First-principles data

DFT-PBE predicts that MgZn₃O₄ (space group Pmm2, orthorhombic) ((001) biaxial strain, ε = -0.75%) has an energy relative to the unstrained cell of 0.487 meV/atom and a mean in-plane stress, positive in tension of -0.774 GPa.
DFT-PBE gives SrFeCO₂ (space group P4/mmm, tetragonal) (spins antiparallel between neighbouring (110) planes) a volume of 11.9 Å³ per atom.
DFT-HSE06 predicts that Si2N2O (space group Imm2) has a theoretical smallest direct gap of 6.225 eV.
SevenNet-l3i5 (machine-learned potential) gives PtNi3GeSi3 (space group Pm) (+3% uniaxial strain along [100]) a volume of 13.4 Å³ per atom.
DFT (LDA) predicts that zinc-blende hafnium(IV) carbide (space group F4̄3m, cubic) (at 8 GPa) has a volume of 14.6 Å³ per atom.
HSE06+D3(BJ) gives rhombohedral perovskite lanthanum aluminum oxide (+3% [0001] uniaxial strain) a theoretical smallest direct gap of 5.473 eV. Measurements on unstrained LaAlO3 (R-3c) find a band gap of 5.6 eV (single crystal, optical measurement).
DFT-PBEsol gives rock-salt caesium chloride (at 1.5 GPa) (remark: without LO-TO splitting) a top optical phonon of 120 cm⁻¹. In the lab, CsCl (Pm-3m) shows a highest zone-centre phonon of 101 cm⁻¹ (film, far-infrared transmission).
DFT-PBE gives Ga3Al2N5 (space group I-4m2) (-1% uniaxial strain along [100]) an energy relative to the unstrained cell of 1.159 meV/atom and a uniaxial stress, positive in tension of -2.889 GPa.
DFT-PBE predicts that Y₂PdInSi₄ (space group P4/mmm, tetragonal) has a lowest optical phonon at the zone centre (negative if imaginary) of -81.09 cm⁻¹.
DFT-r2SCAN predicts that HfNbNO₃ (space group P2₁, monoclinic) has a shortest distance from Nb to its first shell of neighbours of 1.937 Å and a longest distance from Nb to its first shell of neighbours of 2.228 Å.
rigid-ion Morse (force field) gives Sr₂ZrTiO₆ (space group Amm2, orthorhombic) (relaxed from orthorhombic Amm2) (remark: doubtful) a lowest optical phonon at the zone centre (negative if imaginary) of 93.26 cm⁻¹.
SevenNet-l3i5 (machine-learned potential) predicts that wurtzite carborundum (-1% [112̄0] uniaxial strain) (remark: without LO-TO splitting) has a top optical phonon of 790 cm⁻¹. When unstrained SiC (3C (zinc blende), F-43m) is measured, the highest zone-centre phonon is 797.5 cm⁻¹ (292 K, FTIR reflectance).
PBE+D3(BJ) predicts that AuCu₃Sn₄ (space group C2, monoclinic) ((001) biaxial strain, ε = +0.5%) has a density of states within about 0.4 eV of the Fermi level of 0.333 states/eV per atom.
DFT-HSE06 gives zinc-blende AlP (space group F-43m) (+1% biaxial strain in the (110) plane) a theoretical band gap of 2.29 eV. When unstrained AlP (F-43m) is measured, the band gap is 2.52 eV.
r2SCAN+D3(BJ) predicts that W2S3Se (space group P3m1) (at 1.5 GPa) has a volume of 18.0 Å³ per atom.
DFT-PBEsol gives a two-dimensional crystal of Mo₂SeS₃ (uniaxial strain ε_xx = +1.6%, x ∥ shortest lattice vector) a transverse strain in the plane of -0.374 %.